At the HSE06@PBE level, a 2D sheet of MoS2 (biaxially strained in plane by -2.4%) shows a calculated band gap of 2.32 eV.
At the GW (G0W0 from PBE) level, ordered Hf0.5Zr0.5O2 (space group P-4m2) (-3% isotropic strain within the (001) plane) shows a calculated band gap of 5.96 eV.
According to PBEsol, Mn6GaSn (space group P-6m2) has a calculated band gap of 0.00 eV.
At the r2SCAN level, LiMnVF6 (space group P42nm) shows a calculated band gap of 0.00 eV.
According to HSE06, LiLaHfTiO6 (space group F-43m) (pressure: 10 GPa) has a calculated band gap of 4.00 eV.
At the HSE06@PBE level, LiGaO2 (space group P3m1) shows a calculated band gap of 2.35 eV. In the lab, LiGaO2 (orthorhombic, Pna21) shows a band gap of 5.6 eV.
At the PBE0@PBE level, CsLiO (space group Cmcm) shows a calculated band gap of 3.75 eV.
At the r2SCAN level, Ni3In2Sb2 (space group Cm) (+1.5% isotropic strain within the (010) plane) shows a calculated band gap of 0.00 eV.
At the r2SCAN level, CsRbHfF6 (space group P3m1) (+3% uniaxial strain along [11-20], other dimensions held) shows a calculated band gap of 7.75 eV.
At the HSE06 level, Sr2PbSnO6 (space group I4/m) (at 6 GPa) shows a calculated band gap of 2.31 eV.
According to LDA, Zr2WMoS8 (space group Pm) (+1% biaxial strain in the (001) plane) has a calculated band gap of 0.00 eV.
At the revPBE level, NbWV2O8 (space group P2/m) shows a calculated band gap of 0.00 eV.
According to LAK, HfSiO4 (space group Fmmm) (+2.4% isotropic strain within the (100) plane) has a calculated band gap of 4.06 eV. Experiment gives unstrained HfSiO4 (amorphous) a band gap of 6.0 eV.
At the PBE level, pyrite-type SnO2 (+1% isotropic strain within the (111) plane) shows a calculated band gap of 0.43 eV. In the lab, unstrained SnO2 (phase not stated) shows a band gap of 3.6 eV (bulk, approximate).
According to PBE+D3(BJ), ordered Ga0.5Al0.5N (space group P3m1) (+1.5% isotropic strain within the (0001) plane) has a calculated band gap of 2.35 eV.
According to HSE06, Cu3AsS4 (space group Pmn21) (+1% biaxial strain in the (001) plane) has a calculated band gap of 0.62 eV. Experimentally, unstrained Cu3AsS4 (Pmn21) has a band gap of 1.24 eV.
At the PBEsol level, MnP-type NiSi shows a calculated band gap of 0.00 eV. Measurements on it find a band gap of 0 eV (metallic, no gap).
At the GW (G0W0 from PBE) level, InAl2N3 (space group P3m1) shows a calculated band gap of 2.25 eV.
According to RPBE, AgAl (space group Pmmn) (+2.4% isotropic strain within the (010) plane) has a calculated band gap of 0.00 eV.
According to r2SCAN, KScPBr (space group R3m) has a calculated band gap of 2.45 eV.
At the PBE level, KRb3Ni2O4 (space group Amm2) (+2.4% isotropic strain within the (001) plane) shows a calculated band gap of 1.13 eV.
According to revPBE, CsCrP2Se7 (space group C2) (pressure: 2 GPa) has a calculated band gap of 0.69 eV.
At the PBE0 level, ordered Sn0.5Si0.5C (space group P3m1) shows a calculated band gap of 3.02 eV.
According to r²SCANh, LiHF2 (space group R-3m) has a calculated band gap of 10.12 eV.
According to WC, Cu6SeS5 (space group P3m1) (under +3% shear between [0001] and [1-100]) has a calculated band gap of 0.00 eV.
According to r2SCAN, Hf4CN2 (space group I-4m2) (uniaxially strained by -2.25% along [110]) has a calculated band gap of 0.00 eV.
At the PBEsol level, TaV2WSi4 (space group Pmmm) (pressure: 4 GPa) shows a calculated band gap of 0.00 eV.
According to r2SCAN, ordered Ta0.25Nb0.75P (space group C2) (uniaxially strained by +2.25% along [100]) has a calculated band gap of 0.00 eV.
According to revPBE, ordered W0.5Mo0.5N (space group P-3m1) has a calculated band gap of 0.00 eV.
According to HSE06, MgSnN2 (space group P3m1) has a calculated band gap of 0.76 eV. In the lab, MgSnN2 (alloy, Fm-3m) shows a band gap of 2.3 eV.
At the LDA+U level, MnRh2O4 (space group Fd-3m) shows a calculated band gap of 0.75 eV.
At the HSE06 level, H4ScNF4 (space group I4/mcm) (pressure: 4 GPa) shows a calculated band gap of 8.36 eV.